DFT results

Crystal	Symmetry	System	Method	Result	measured
SnSi3O8	C2	-3.6% biaxial strain in the (001) plane, other dimensions held	PBEsol	hole mass (harmonic mean over directions) 3.323 m_e; energy relative to the unstrained cell 5.311 meV/atom; mean in-plane stress, positive in tension -1.202 GPa	-
α-cristobalite SiO2	P4_12_12	-	PBE	computed band gap 5.5 eV	SiO2 (amorphous, fused silica): band gap 8.9 eV
Mo2S3Se	P2_1/m	+2.4% biaxial strain parallel to (001)	HSE06@PBE	computed band gap 1.0 eV	Mo2S3Se (alloy, P63/mmc): optical gap 1.79 eV (1 layer, photoluminescence)
Ga4TeSe3	P3m1	-3% biaxial strain parallel to (0001)	RPBE+D3	computed band gap 0.7 eV	-
Fe2CoPt2Ni3	Pmm2	-	r²SCAN	net moment 1.4 μB/atom	-
K2InGaCl6	Fm-3m	-	SevenNet-0 (machine-learned potential)	volume 31 Å³/atom	-
HfSiC2	R3m	-	PET-OMAD-S+D3(BJ) (machine-learned potential)	energy of formation 0.0 eV/atom	-
Ni2AuIn3	Cccm	at 2.5 GPa	PBE	volume 19 Å³/atom	-